Task: estimate the DFT (PBEsol) result for Ti4BNS2 in P-3m1.
Answer: atomic volume 12 Å3/atom

Task: estimate the DFT (PBEsol) result for 2H-Si0.5Ge0.5.
Answer: K_0 81 GPa

Task: estimate the PET-OMAD-S (machine-learned potential) result for YSc2BN4 in I4/mmm, #139.
Answer: elastic stiffness coefficient c44 42.45 GPa, ν_VRH 0.293, longitudinal wave speed c_L in a polycrystal 7.597 km s⁻¹, polycrystalline transverse sound velocity 4.108 km s⁻¹ and θ_D^el 608.9 K

Task: estimate the PET-MAD-S 1.6 (machine-learned potential) result for Zn2AsBr in P3m1, #156 ((11-20) biaxial strain, ε = -3%).
Answer: E_strained − E_unstrained 8.132 meV per atom and mean in-plane stress σ_∥ (positive = tensile) -1.736 GPa

Q: What does SevenNet-l3i5 (machine-learned potential) give for ZnTe (zinc telluride) ((110) biaxial strain, ε = -3%)?
A: The atomic volume is 29 Å3/atom.
When unstrained ZnTe (F-43m) is measured, the volume is 28.22 Å³/atom (diffraction).

Q: What does EDIP (force field) give for hexagonal diamond silicon ((0001) biaxial strain, ε = +1.5%) (remark: without LO-TO splitting)?
A: The maximum zone-center phonon frequency (no LO-TO splitting) is 625 1/cm.
In experiments on unstrained Si (4-layer polytype, P63/mmc), the highest zone-centre phonon is 516 cm⁻¹ (powder, Raman at room temperature).

Task: estimate the GW (G0W0@PBE) result for monoclinic HfO2 in P21/c.
Answer: calculated minimum direct band gap 5.677 eV
Experimentally, it has a smallest direct gap of 5.61 eV (monoclinic, powder, 300 K, diffuse reflectance).

Task: estimate the DFT (r2SCAN) result for cubic cesium antimonide in Fm-3m, #225 ([110] axis strained by -3%, remaining dimensions unchanged).
Answer: E_strained − E_unstrained 3.661 meV per atom and longitudinal stress in uniaxial tension (+) or compression (−) -0.781 GPa

Task: estimate the DFT (PBEsol) result for Au (gold).
Answer: elastic stiffness coefficient c44 35.71 GPa, ν_VRH 0.435, longitudinal wave speed c_L in a polycrystal 3.294 km s⁻¹, polycrystalline transverse sound velocity 1.118 km s⁻¹ and θ_D^el 147.3 K
As measured, it has a C44 of 42.3 GPa, a Poisson's ratio of 0.42, a longitudinal speed of sound of 3.24 km/s (approximate), a transverse speed of sound of 1.2 km/s (approximate) and a Debye temperature of 165 K (fcc, 0 K, calorimetric).

Q: What does GFN1-xTB (tight binding) give for GeSi14C in P3m1 (remark: without LO-TO splitting)?
A: The maximum zone-center phonon frequency (no LO-TO splitting) is 645 1/cm.

Task: estimate the rev-vdW-DF2 result for ordered GeSe0.5Te0.5 in Pmn21, #31 ([001]–[010] shear strain: +3.38%) (remark: doubtful: the cells may differ in a second way, such as a distortion that only some of them made, so their differences needn't come from the stated change).
Answer: E_strained − E_unstrained 0.576 meV per atom and shear stress 0.178 GPa

Task: estimate the DFT (PBE) result for ordered W0.5Mo0.5O3 in Cmm2, #35 (remark: doubtful).
Answer: hole conductivity effective mass (directional harmonic mean) 1.747 m0

Task: estimate the DFT (PBEsol) result for AlN (aluminum nitride) in Fm-3m, #225.
Answer: ρ 4.114 g cm⁻³, average nearest-neighbor distance 2.022 angstrom, unit cell dimension a 4.045 angstrom and shortest Al–X distance (X any atom) 2.022 angstrom
In experiments on AlN (Fm-3m), a = 4.045 Å (rock-salt (B1), X-ray powder diffraction). In experiments on AlN (hexagonal, P63mc), the density is 3.28 g/cm³.

Q: What does DFT (r2SCAN) give for VWS2Se2 in P-6m2, #187?
A: The calculated energy gap is 0.0 eV.

Q: What does GFN1-xTB (tight binding) give for the titanium molybdenum sulfide TiMoS4 in Pm, #6?
A: The K_0 is 50 GPa.

Q: What does PBE+U give for the sodium cadmium nickel fluoride NaCdNi2F7 in Imma, #74?
A: The max. atomic spin moment m_s is 1.840 μB.